Calculated properties

[r2SCAN meta-GGA] CuNiTa (space group No. 187): cell volume per atom = 13.2 Å^3/atom
[MACE-MPA-0 (machine-learned potential)] KNaO2Zn (space group No. 15): cell volume per atom = 15.8 Å^3/atom [experiment: KNaO2Zn (P21/c): volume 15.13 Å³/atom (diffraction)]
[PET-OMat-S (machine-learned potential)] Mg3Si2Y3Zn (space group No. 189): cell volume per atom = 21.7 Å^3/atom
[GGA-PBEsol] Ge2NiRuTi2 (space group No. 31): cell volume per atom = 14.3 Å^3/atom
[PET-MAD-S 1.6 (machine-learned potential)] AgBiF4 (space group No. 123): cell volume per atom = 15.2 Å^3/atom
[TM] Al6Ni (space group No. 148): cell volume per atom = 14.6 Å^3/atom
[HSE06 hybrid DFT] NaLiMgTe2 (space group Cm): cell volume per atom = 28.2 Å^3/atom
[GGA-PBEsol] ordered Cd0.25Zn0.75Te (space group No. 25): cell volume per atom = 29.4 Å^3/atom
[GGA-PBEsol] ordered Cd0.2Zn0.8S0.8Se0.2 (space group No. 119): cell volume per atom = 20.8 Å^3/atom
[GGA-PBEsol] Co2AgCu (space group R3m): cell volume per atom = 12.3 Å^3/atom
[PET-MAD-S 1.6 (machine-learned potential)] CuIr2La2 (space group No. 71): cell volume per atom = 20.9 Å^3/atom
[GGA-PBEsol] Hf4InMgN2 (space group No. 187): cell volume per atom = 16.7 Å^3/atom
[PET-OMAD-S (machine-learned potential)] Au3Cu3In2 (space group No. 47): cell volume per atom = 15.8 Å^3/atom
[r2SCAN meta-GGA] perovskite sodium iron trifluoride: cell volume per atom = 12.0 Å^3/atom [experiment: NaFeF3 (Cmcm): volume 11.95 Å³/atom (300 K, diffraction)]
[SevenNet-0+D3(BJ) (machine-learned potential)] KRbSiZn (space group No. 38): cell volume per atom = 30.9 Å^3/atom
[GGA-PBEsol] Al5In3Pt6Si (space group No. 146): cell volume per atom = 17.0 Å^3/atom